First-principles data

B6P (R-3m) (at 15 GPa) was studied in DFT (PBEsol), where its lowest optical phonon at the zone centre (negative if imaginary) equals 323.2 cm⁻¹, its mean lattice thermal conductivity at 300 K equals 251.0 W/(m K), its lattice thermal conductivity across the c axis at 300 K equals 267.2 W/(m K), its lattice thermal conductivity along the c axis at 300 K equals 218.6 W/(m K) and its mean lattice thermal conductivity at 300 K with a single isotope of each element equals 285.6 W/(m K). Measurements on B6P (R-3m) at ambient pressure find a thermal conductivity of 0.38 W/(cm K) (polycrystal, 298 K, impure oligocrystalline sample). Measurements on B6P (boron carbide type, R-3m) at ambient pressure find a thermal conductivity of 38 W/(m K) (polycrystal, 300 K).
tetragonal MoAu3Zn2 (P4/mmm, No. 123) was studied in DFT (PBEsol), where its volume equals 15.5 Å³/atom.
AgCuIn2S4 (I-4) (at 4 GPa) was studied in PET-MAD-S 1.6 (machine-learned potential), where its lowest optical phonon at the zone centre (negative if imaginary) equals 25.95 cm⁻¹.
Within hybrid DFT (HSE06), monoclinic ZnGa2GeN4 (Pm, No. 6) is found to have a calculated band gap of 2.28 eV. Experiment gives ZnGa2GeN4 (alloy, P63mc) a band gap of 3.02 eV.